formula & space group & method & result & lab value \\
\hline
SbI3 (antimony triiodide) & P-31m & PET-OMAD-S+D3(BJ) (machine-learned potential) & Voigt–Reuss–Hill shear modulus 8.66 GPa; Young's modulus E in the Hill approximation 22.41 GPa; elastic constant C11 32.85 GPa; elastic constant C12 11.20 GPa; elastic constant C13 11.84 GPa; elastic constant C33 27.71 GPa & - \\
CoCdZn4O6 & R3 & CHGNet 0.3.0 (machine-learned potential) & Voigt–Reuss–Hill shear modulus 25.96 GPa; Young's modulus E in the Hill approximation 72.02 GPa; elastic constant C11 147.6 GPa; elastic constant C12 97.65 GPa; elastic constant C13 83.49 GPa; elastic constant C33 136.6 GPa & - \\
MgHg3O4 & Pm & SevenNet-0+D3(BJ) (machine-learned potential) & Voigt–Reuss–Hill shear modulus 10.32 GPa; Young's modulus E in the Hill approximation 29.87 GPa; ν_VRH 0.448; longitudinal sound speed in the polycrystalline material 3.513 km/s; speed of sound (shear waves, polycrystal) 1.083 km/s; ΘD (elastic) 144.9 K & - \\
CdPbSSe & R3m & PET-MAD-S 1.6 (machine-learned potential) & Voigt–Reuss–Hill shear modulus 23.40 GPa; Young's modulus E in the Hill approximation 62.29 GPa; elastic constant C11 89.43 GPa; elastic constant C12 48.07 GPa; elastic constant C13 46.52 GPa; elastic constant C33 91.44 GPa & - \\
ordered Ga0.6Al0.4P0.4Sb0.6 & Cm & PET-OMat-S (machine-learned potential) & Voigt–Reuss–Hill shear modulus 34.07 GPa; Young's modulus E in the Hill approximation 84.94 GPa; ν_VRH 0.247; theoretical Vickers hardness (Hv, empirical model) 5.144 GPa; longitudinal sound speed in the polycrystalline material 4.793 km/s; speed of sound (shear waves, polycrystal) 2.779 km/s & - \\
FeCoPtNi & Pmmm & PET-OMat-S (machine-learned potential) & Voigt–Reuss–Hill shear modulus 96.40 GPa; Young's modulus E in the Hill approximation 245.2 GPa & - \\
2H-zinc sulfide & - & DFT-LDA & Voigt–Reuss–Hill shear modulus 34.46 GPa; Young's modulus E in the Hill approximation 91.09 GPa; elastic constant C11 133.8 GPa; elastic constant C12 65.75 GPa; elastic constant C13 52.78 GPa & shear modulus = 33.3 GPa (single crystal), Young's modulus = 87.3 GPa (single crystal), C11 = 124 GPa (wurtzite (2H), single crystal, 298 K), C12 = 59 GPa (single crystal, ultrasonic), C13 = 46 GPa (single crystal, ultrasonic) \\
Zn3In2GeO8 & Cm & SevenNet-0 (machine-learned potential) & Voigt–Reuss–Hill shear modulus 47.25 GPa; Young's modulus E in the Hill approximation 127.8 GPa; ν_VRH 0.353; longitudinal sound speed in the polycrystalline material 5.858 km/s; speed of sound (shear waves, polycrystal) 2.795 km/s; ΘD (elastic) 405.6 K & - \\
TaWMoN3 & R3 & PET-MAD-S 1.6 (machine-learned potential) & Voigt–Reuss–Hill shear modulus 141.5 GPa; Young's modulus E in the Hill approximation 364.1 GPa; elastic constant C11 476.1 GPa; elastic constant C12 187.2 GPa; elastic constant C13 172.1 GPa; elastic constant C33 549.3 GPa & - \\
cubic ZrO2 & Fm-3m & PET-OMat-S (machine-learned potential) & Voigt–Reuss–Hill shear modulus 104.5 GPa; Young's modulus E in the Hill approximation 273.1 GPa; elastic constant C11 519.0 GPa; elastic constant C12 93.87 GPa; elastic constant C44 62.14 GPa & Young's modulus = 200 GPa (cubic, ceramic, 293 K), C11 = 410 GPa (cubic, single crystal), C12 = 110 GPa (cubic, single crystal, Y2O3-stabilised, 4-20 wt% Y2O3), C44 = 60 GPa (cubic, single crystal); ZrO2 (monoclinic, P21/c): shear modulus = 96 GPa (polycrystal, 298 K) \\
CoPt2Ni & R-3m & EAM (force field) & Voigt–Reuss–Hill shear modulus 62.58 GPa; Young's modulus E in the Hill approximation 171.6 GPa; elastic constant C11 326.6 GPa; elastic constant C12 185.0 GPa; elastic constant C13 162.5 GPa; elastic constant C33 325.8 GPa & - \\
Ga2ScAlO6 & R3 & SevenNet-0 (machine-learned potential) & Voigt–Reuss–Hill shear modulus 81.87 GPa; Young's modulus E in the Hill approximation 215.4 GPa; elastic constant C11 337.6 GPa; elastic constant C12 161.4 GPa; elastic constant C13 117.0 GPa; elastic constant C33 297.0 GPa & - \\
B2 IrAl & - & MACE-MPA-0 (machine-learned potential) & Voigt–Reuss–Hill shear modulus 109.7 GPa; Young's modulus E in the Hill approximation 289.3 GPa; elastic constant C11 374.2 GPa; elastic constant C12 211.3 GPa; elastic constant C44 133.9 GPa; ν_VRH 0.318 & - \\
KCuAs & P6_3/mmc & SevenNet-l3i5 (machine-learned potential) & Voigt–Reuss–Hill shear modulus 13.08 GPa; Young's modulus E in the Hill approximation 34.53 GPa; elastic constant C11 69.67 GPa; elastic constant C12 45.97 GPa; elastic constant C13 12.71 GPa; elastic constant C33 37.04 GPa & - \\
Sb2Te3 (antimony telluride) & Pnma & PET-OMAD-S+D3(BJ) (machine-learned potential) & Voigt–Reuss–Hill shear modulus 15.01 GPa; Young's modulus E in the Hill approximation 39.67 GPa; ν_VRH 0.322 & Sb2Te3 (R-3m): shear modulus = 18 GPa (polycrystal, 300 K, resonant ultrasound), Young's modulus = 45 GPa (polycrystal, 300 K, resonant ultrasound) \\
HfTiNbN3 & P3m1 & PET-MAD-S 1.6 (machine-learned potential) & Voigt–Reuss–Hill shear modulus 126.6 GPa; Young's modulus E in the Hill approximation 320.6 GPa; elastic constant C11 374.8 GPa; elastic constant C12 118.8 GPa; elastic constant C13 176.8 GPa; elastic constant C33 366.8 GPa & - \\